Simulation summary

We ran PET-OMat-S (machine-learned potential) on ordered Rb0.5K0.5Sr3 [P-6m2] and found that its bulk modulus B0 is 8 GPa.
When a free-standing 2D crystal of InGa2Se2S [Cm] (2L) is calculated with PBE+D3(BJ), the mean nearest-neighbour distance is 2.443 Å, the thickness between the outermost atoms is 13.29 Å and the mean interlayer spacing ⟨d⟩ is 8.046 Å.
When a (11-20)-oriented InGaPAs surface [R3m] (slab thickness = 8.3 Å) is calculated with PBE, the calculated band gap is 1.1 eV.
We ran PBEsol on HfWN2 [P-3m1] and found that its N(E) within ~0.2 eV of EF is 0.220 states/eV per atom and its ⟨vF⟩ is 4.162 10⁵ m/s.
When a (110)-oriented ordered RbCl0.5I0.5 surface [P4/mmm] (slab thickness = 5.8 Å) is calculated with revPBE+D3(BJ), the ionization potential (IP) is 4.8 eV.
We ran rev-vdW-DF2 on a free-standing 2D crystal of GeBi2Te4 [R3m] (2L) (remark: doubtful) and found that its work function φ is 5.4 eV.
We ran PBEsol on SnGeSi10 [Cm] and found that its calculated maximum bandgap in the neighbourhood of the Fermi energy is 0.209 eV and its calculated HOMO-LUMO gap is 0.209 eV.
We ran RPBE on a substitutional Se impurity at the N site (site 3 of 4) in In5AlN6 [R3] (1 of 12 replaced) and found that its calculated HOMO-LUMO gap is 0.000 eV.
When a neutral missing H atom (site 2 of 2) in H2CdGeO4 [Pm] (supercell of 32 atoms) is calculated with vdW-DF-cx, the calculated maximum bandgap in the neighbourhood of the Fermi energy is 1.340 eV and the calculated HOMO-LUMO gap is 0.000 eV.
Measurements on bulk ZrO2 (tetragonal, P42/nmc) find a band gap of 5.8 eV. We ran HSE06@PBE on a (100)-oriented t-ZrO2 surface (slab thickness = 9.0 Å) and found that its calculated band gap is 4.9 eV.
When a neutral missing N atom (site 1 of 2) in β-Si3N4 [P63/m] (supercell of 28 atoms) is calculated with PBE, the net μ_spin per cell is 1 μ_B and the maximum site-projected spin moment is 0.204 μ_B.
As measured, bulk LaNi2Ge2 (I4/mmm) has a band gap of 0 eV (a metal, no gap). When a (100)-oriented LaNi2Ge2 surface [I4/mmm] (slab thickness = 8.3 Å) is calculated with PBEsol, the calculated band gap is 0.0 eV.